DFT results

[r2SCAN] Si4C3Ge [Pmc21]: computed electronic band gap = 0.90 eV
[PBEsol] tetragonal Sc2O (001) [I4_1/amd], thickness t = 12.0 Å: computed electronic band gap = 0.00 eV
[HSE06] ZrIrPdAl [F-43m], (110) surface, 4.5 Å film: computed electronic band gap = 0.00 eV
[PBEsol] Tl3Cd2I7 [Pbam], (010) surface, 7.4 Å film: computed electronic band gap = 2.12 eV
[HSE06] tetragonal TiCuSn4 (101) [P4/mcc], thickness t = 6.3 Å: computed electronic band gap = 0.00 eV
[PBEsol] monoclinic Sr2Ag (001) [C2/m], thickness t = 22.5 Å: computed electronic band gap = 0.00 eV
[HISS] orthorhombic YTaN2O (110) [Pmc2_1], thickness t = 9.0 Å: computed electronic band gap = 3.27 eV; vs expt.: bulk YTaN2O (alloy, Pnma): band gap 2.1 eV (diffuse reflectance)
[HSE06] orthorhombic Fe5Al3 [Cmmm]: computed electronic band gap = 0.00 eV